TiMo (space group Cmmm), -0.5% uniaxial strain along [010] by GGA-PBE -> average volume per atom 15.9 Å³/atom
MgZnS2 (space group R-3m) by GGA-PBE -> average volume per atom 17.2 Å³/atom
ZnSnO₂ (space group P4mm) by optB88-vdW -> average volume per atom 17.3 Å³/atom
Ga₂PAs (space group Cm) by MACE-MPA-0 (machine-learned potential) -> average volume per atom 22.3 Å³/atom
NbP (space group I41md), -3% biaxial strain in the (110) plane by SevenNet-0 (machine-learned potential) -> average volume per atom 15.7 Å³/atom
TiSn₃O₈ (space group Pmmm) by MACE-MPA-0 (machine-learned potential) -> average volume per atom 10.7 Å³/atom
B1 scandium nitride, -3% biaxial strain in the (001) plane by GGA-PBEsol -> average volume per atom 10.6 Å³/atom; vs experiment: unstrained ScN (Fm-3m): volume 10.94 Å³/atom (diffraction)
AlCu (space group P-6m2), +1% uniaxial strain along [1-100] by PET-MAD-S 1.6 (machine-learned potential) -> average volume per atom 13.4 Å³/atom; vs experiment: unstrained AlCu (C2/m): volume 14.03 Å³/atom (diffraction)
BaCaZr₂O₆ (space group P4/mmm) by rigid-ion Morse (force field) -> average volume per atom 14.4 Å³/atom
NbMo₃N₄ (space group P-6m2), P-6m2 order with 12% unlike pairs by MACE-MPA-0 (machine-learned potential) -> average volume per atom 10.2 Å³/atom
CuZnS₂ (space group Pmc2₁), -2.25% uniaxial strain along [100] by GGA-PBE -> average volume per atom 18.9 Å³/atom
ScB2As3 (space group P-6m2) by PBE+D3(BJ) -> average volume per atom 16.3 Å³/atom
GaAl₂BN₄ (space group Pm), at 6 GPa by r²SCAN -> average volume per atom 9.2 Å³/atom
MnFeNi₆ (space group P4/mmm), +2.4% uniaxial strain along [001] by MEAM (force field) -> average volume per atom 11.3 Å³/atom
FeSO₄F (space group C2/c) by PBE+U -> average volume per atom 12.5 Å³/atom
Zr₅Al₂C₃ (space group R-3m), +1.5% uniaxial strain along [11-20] by r²SCAN -> average volume per atom 16.7 Å³/atom